DFT results

scheelite-type YVO4; PET-OMAD-S (machine-learned potential); mean lattice thermal conductivity at 300 K: 6.661 W/(m K); lattice thermal conductivity across the c axis at 300 K: 7.200 W/(m K); lattice thermal conductivity along the c axis at 300 K: 5.582 W/(m K); mean lattice thermal conductivity at 300 K with a single isotope of each element: 6.664 W/(m K); vs measured: YVO4 (I41/amd): thermal conductivity = 8.9 W/(m K) (in the basal plane, 295 K, quasi-one-dimensional flash method), thermal conductivity = 12.1 W/(m K) (along c, 295 K, quasi-one-dimensional flash method); YVO4 (zircon, I41/amd): thermal conductivity = 9.6 W/(m K) (single crystal, along a, 300 K, undoped)